First-principles data

Cu₃Si₂ (R3̄m, no. 166), sheared by +2.25% between the [0001] and [11̄00] axes by DFT (PBEsol) (remark: without LO-TO splitting) -> highest-frequency Γ mode without LO–TO splitting 343 1/cm
Rb₂Na₂SeTe (P4mm, no. 99) by MS-PBEl -> average volume per atom 35.8 Å³/atom
IrB2 (Pmmn) by PET-OMAD-S (machine-learned potential) (remark: without LO-TO splitting) -> highest-frequency Γ mode without LO–TO splitting 783 1/cm
PbTiF6 (Fm-3m), on the lattice of CaTiF6 by DFT (r2SCAN) -> theoretical band-gap energy 3.16 eV
MgSrAu₂Zn₂ (P3̄m1, no. 164) by DFT (PBEsol) -> bulk modulus K 66 GPa
NbW (Cmmm, no. 65) by PBEsol+DMFT -> maximum dynamically screened moment of a d shell in the paramagnetic state 0.000 μB, largest instantaneous d-shell magnetic moment 1.710 μB, mass enhancement m*/m 1.045
In₂Ge₂ScGaS₆ (C2, no. 5) by revTPSS (remark: doubtful) -> effective mass of electrons 0.57 m_e
NiCuIn (Amm2, no. 38) by hybrid DFT (HSE06) (remark: without LO-TO splitting) -> highest-frequency Γ mode without LO–TO splitting 264 1/cm
lonsdaleite silicon, (112̄0) biaxial strain, ε = +2% by SCAN -> theoretical band-gap energy 0.53 eV [experiment: unstrained Si (4-layer polytype, P63/mmc): band gap 1.2 eV (optical transmission)]
ZrTi₂VN₄ (R3m, no. 160) by PET-OMAD-S (machine-learned potential) -> lowest Γ-point phonon frequency excluding acoustic modes (imaginary reported as negative) 133.0 1/cm
CsYIn₂I₄Br₂ (P1, no. 1), [001] axis strained uniaxially by +2% by DFT (PBEsol) -> lowest Γ-point phonon frequency excluding acoustic modes (imaginary reported as negative) 24.07 1/cm, mean high-frequency relative permittivity 4.428, long-wavelength index of refraction (isotropic average) 2.104
Ti₃Cu₄ (I4/mmm, no. 139) by WC -> electronic DOS in a window of about ±0.2 eV centered on the Fermi energy 0.533 states/eV per atom, DOS spin polarization near E_F 2.42 %, highest spin moment of any atom 0.249 μB [experiment: ordered moment 0.17 μB (single crystal, for Ti, 5 K, single-crystal neutron diffraction)]
CdHg₂ZnTe₄ (Pmm2, no. 25) by MACE-MPA-0 (machine-learned potential) -> bulk modulus K 36 GPa
Hf3S2Se3Te (P3m1) by r²SCAN+rVV10 -> lowest Γ-point phonon frequency excluding acoustic modes (imaginary reported as negative) 17.55 1/cm
Ir₄N (Pm3̄m, no. 221), at the lattice parameters of Co₄N by DFT (r2SCAN) -> lowest Γ-point phonon frequency excluding acoustic modes (imaginary reported as negative) -211.8 1/cm
RbLiCd₃O₄ (Cm, no. 8) by mTASK -> hole effective mass (harmonic mean over directions) 1.161 m_e
Hf3SSeTe4 (P3m1) by rVV10 -> elastic stiffness coefficient c33 41.11 GPa, elastic stiffness coefficient c44 11.28 GPa, isotropic Poisson ratio (VRH) 0.239
Sr₂CdSe₃ (Immm, no. 71) by MACE-MPA-0 (machine-learned potential) -> bulk modulus K 46 GPa
Ag₃O₂ (R3̄m, no. 166) by SCAN+rVV10 -> average volume per atom 15.9 Å³/atom
Ba₂PdAgC (P4/mmm, no. 123) by hybrid DFT (HSE06) -> electronic DOS in a window of about ±0.2 eV centered on the Fermi energy 0.436 states/eV per atom
Ru₂PdAl₃ (Cmmm, no. 65) by DFT (r2SCAN) -> average volume per atom 13.4 Å³/atom
La₂YRh₃C₆ (C2, no. 5) by SevenNet-l3i5 (machine-learned potential) -> G_Hill 50.34 GPa, Young's modulus (Voigt–Reuss–Hill average) 134.1 GPa, highest Γ-point phonon frequency of the simulation cell 1428 1/cm, YRhC₂–LaRhC₂ mixing energy (Amm2 endmembers as reference) 6.467 meV per atom, isotropic Poisson ratio (VRH) 0.332, longitudinal wave velocity of the polycrystalline aggregate 5.324 km/s
magnesium cyanamide (R3̄m, no. 166) by hybrid DFT (HSE06) -> theoretical band-gap energy 5.13 eV
AgCd₂AlTe₄ (I4̄2m, no. 121), 1.5 GPa by DFT (PBEsol) -> average volume per atom 31.1 Å³/atom